With HSE06 hybrid DFT, we obtain for tetragonal Al2ZnSc2 [#127] (remark: doubtful: it includes the strain energy of another functional's geometry) a formation energy from the elements of -0.45 eV atom⁻¹. With HSE06 hybrid DFT, we obtain for a neutral selenium vacancy defect (Vac_Se) (site 2 of 2) in monoclinic Sc6SiAs2Se3 [#12] (36-atom cell) an electronic density of states near the Fermi level (within about 0.4 eV) of 0.284 states/eV per atom. With DFT (PBEsol), we obtain for Li4NpO5 [I4/m] a unit cell dimension a of 6.648 Å and a unit-cell parameter c of 4.391 Å. Measurements on it find a = 6.7, c = 4.42 Å (298 K, powder neutron diffraction). Calculations on hexagonal MnS2 [#186] with PBEsol+DMFT yield a largest persistent d-electron local moment in the paramagnet of 2.819 μ_B and a largest equal-time local magnetic moment of any d shell of 3.109 μ_B. Calculations on a (11-20)-oriented surface of hexagonal Mo2TaC [#194] (6.0 Å film) with optB88-vdW (remark: doubtful: the cells may differ in a second way, such as a distortion that only some of them made, so their differences needn't come from the stated change) yield an electronic density of states near the Fermi level (within about 0.2 eV) of 0.746 states/eV per atom. With HSE06 hybrid DFT, we obtain for Fe5Mn2Ni5 [C2/m] an electronic density of states near the Fermi level (within about 0.4 eV) of 0.297 states/eV per atom, a spin polarisation near the Fermi level of -34.34 % and a maximum spin magnetic moment on a single atom of 3.682 μ_B. With HSE06 hybrid DFT, we obtain for a neutral titanium-on-gallium antisite (Ti_Ga) in cubic GaTi3 [#223] (32-atom cell) an electronic density of states near the Fermi level (within about 0.4 eV) of 0.844 states/eV per atom. With HSE06 hybrid DFT, we obtain for orthorhombic WO3 [#19] a calculated largest spacing between adjacent energy levels near the Fermi level of 3.019 eV and a calculated gap between the highest occupied and lowest unoccupied levels of 3.019 eV. In experiments on WO3 (phase not stated), the band gap is 2.7 eV (indirect, approximate). Calculations on orthorhombic Pd2Ru6Cr [#71] with MACE-MPA-0 (machine-learned potential) yield a VRH shear modulus G of 142.6 GPa, an aggregate Young's modulus Y (VRH) of 360.3 GPa, a max. Γ phonon freq. (computed cell) of 193.0 cm-1, a mixing enthalpy with respect to I4/mmm CrRu8 and I4/mmm CrPd8 of 40.01 meV atom⁻¹, a polycrystalline Poisson's ratio ν (Hill average) of 0.264 and a longitudinal sound speed in the polycrystalline material of 6.242 km s⁻¹. Calculations on P substituting for S (site 1 of 3) in Ti3InS6 [P-3m1] (1 in 18) with MS-PBEl yield an electronic density of states near the Fermi level (within about 0.4 eV) of 0.302 states/eV per atom. Calculations on In3B2PAs4 [Imm2] with r2SCAN meta-GGA yield an atomic volume of 21.4 Å³ per atom. Calculations on tetragonal InCs3Br4 [#139] with DFT-LDA yield a bulk modulus B_0 of 23 GPa.